First-principles data

Task: estimate the PBEsol result for Pb3SSe2 (C2/m) (Immm order).
Answer: volume 27.5 Å³/atom

Q: What does MACE-MPA-0 (machine-learned potential) give for Sr4CrFeO6 (C2/m) (-0.8% uniaxial strain along [001])?
A: The volume is 15.6 Å³/atom.

Q: What does LDA give for orthorhombic Zn$_{3}$Pt$_{3}$La$_{2}$ (Amm2)?
A: The volume is 19.1 Å³/atom.

Task: estimate the PBEsol result for Rb4WO5 (I4).
Answer: volume 19.9 Å³/atom

Task: estimate the r2SCAN result for Y2TiNiSi2 (P-4m2).
Answer: volume 19.0 Å³/atom

Task: estimate the r2SCAN result for hexagonal CuLaGe (P$\bar{6}$m2).
Answer: volume 22.0 Å³/atom

Task: estimate the MS-PBEl result for RbKS (Pnma).
Answer: volume 34.8 Å³/atom

Task: estimate the r2SCAN result for cubic Pd$_{6}$Mg$_{2}$B (Fm$\bar{3}$m) (+1.5% [110] uniaxial strain).
Answer: volume 14.6 Å³/atom

Q: What does PET-MAD-S 1.6 (machine-learned potential) give for orthorhombic PdZr$_{2}$Si$_{2}$ (Immm) (+1% [010] uniaxial strain)?
A: The volume is 17.0 Å³/atom.

Task: estimate the SevenNet-0+D3(BJ) (machine-learned potential) result for tetragonal La$_{2}$SrSe$_{2}$F$_{4}$ (I4/mmm).
Answer: volume 18.8 Å³/atom

Q: What does PET-OMat-S (machine-learned potential) give for monoclinic Ge$_{3}$Si$_{2}$C (Cm) ((001) plane strained biaxially by -1%)?
A: The volume is 17.7 Å³/atom.

Q: What does PET-OMat-S+D3(BJ) (machine-learned potential) give for triclinic C$_{10}$H$_{12}$P$_{2}$ (P$\bar{1}$) (remark: doubtful: it relaxed to a cell whose proportions differ from the given one's by over 8%)?
A: The volume is 10.1 Å³/atom.

Task: estimate the LDA result for TiMnSe8 (P422).
Answer: volume 20.2 Å³/atom

When unstrained Ni2CuSn (Fm-3m) is measured, the volume is 13.05 Å³/atom (diffraction).
Q: What does HSEsol give for Ni2CuSn (Fm-3m) (-3% biaxial strain in the (111) plane)?
A: The volume is 12.1 Å³/atom.

Q: What does MEAM (force field) give for tetragonal Pd$_{8}$Mo (I4/mmm)?
A: The volume is 14.8 Å³/atom.

Task: estimate the HSE06 result for tetragonal AgIr$_{8}$ (I4/mmm).
Answer: volume 14.7 Å³/atom

Q: What does PBEsol give for orthorhombic Mg$_{2}$BeSeTe$_{2}$ (Imm2) ((010) plane strained biaxially by +1.2%)?
A: The volume is 27.3 Å³/atom.

Task: estimate the r2SCAN result for cubic manganese aluminum (Pm$\bar{3}$m).
Answer: volume 14.0 Å³/atom

Q: What does r2SCAN+D3(BJ) give for tetragonal Li$_{2}$AuS$_{2}$ (I4/mmm)?
A: The volume is 18.0 Å³/atom.

Q: What does r2SCAN give for rhombohedral B$_{2}$NSb (R3m)?
A: The volume is 12.2 Å³/atom.

Task: estimate the MACE-MPA-0 (machine-learned potential) result for orthorhombic LuLaP$_{2}$ (Imma).
Answer: volume 24.3 Å³/atom

Experimentally, unstrained SiC (P3m1) has a volume of 10.34 Å³/atom (diffraction).
Task: estimate the PBEsol result for 33R-SiC (R3m) (-1.2% biaxial strain in the (10-10) plane).
Answer: volume 10.1 Å³/atom

Q: What does PBEsol give for orthorhombic InAgTeS (I2$_{1}$2$_{1}$2$_{1}$) (+1% [100] uniaxial strain)?
A: The volume is 28.1 Å³/atom.

In experiments on C24H12B2N4S4 (P-1) at ambient pressure, the volume is 12.65 Å³/atom (173 K, diffraction).
Task: estimate the r2SCAN+D4 result for C24H12B2N4S4 (P-1) (at 2 GPa).
Answer: volume 10.8 Å³/atom